Within PBEsol, intermetallic Zr₄LiZn₃ in P4/mmm is found to have a bulk modulus of 94 GPa.
CsLiNiF6 in P312 was studied in SOGGA, where its volume equals 16 Å³/atom.
Cd₃Hg₃Se₅Te in P3m1 was studied in r2SCAN, where its density equals 6.697 g/cm³, its mean distance to the nearest neighbour equals 2.683 Å, its lattice constant a equals 4.404 Å, its lattice constant c equals 21.57 Å and its mean distance from the Hg site to its 4 nearest neighbours equals 2.710 Å.
BaTiO3 in R-3 was studied in r2SCAN (remark: without LO-TO splitting), where its highest zone-center phonon frequency equals 692 cm-1. As measured, BaTiO3 (P4mm) has a highest zone-centre phonon of 515 cm⁻¹ (single crystal, Raman).
ZnZr₃N₄ (zinc zirconium nitride) in I4/mmm (at the lattice parameters of MgZr₃N₄) was studied in r2SCAN, where its density of states within about 0.2 eV of the Fermi level equals 0.233 states/eV per atom.
intermetallic TiW₄ in R3̄m (at the lattice parameters of TiTa₄) was studied in PBEsol, where its density of states within about 0.2 eV of the Fermi level equals 0.572 states/eV per atom.
Within HSE06, NaInRuH₆ (sodium indium ruthenium hydride) in P312 is found to have an elastic constant C33 of 42.17 GPa, an elastic constant C44 of 7.70 GPa, a Poisson's ratio (Hill average) of 0.319, a longitudinal speed of sound in a polycrystal of 4.136 km/s, a transverse speed of sound in a polycrystal of 2.132 km/s and an elastic Debye temperature of 317.3 K.
Within PET-OMat-S (machine-learned potential), TaB₃ (tantalum boride) in C2/m is found to have a lowest optical phonon at the zone centre (negative if imaginary) of 154.4 cm⁻¹.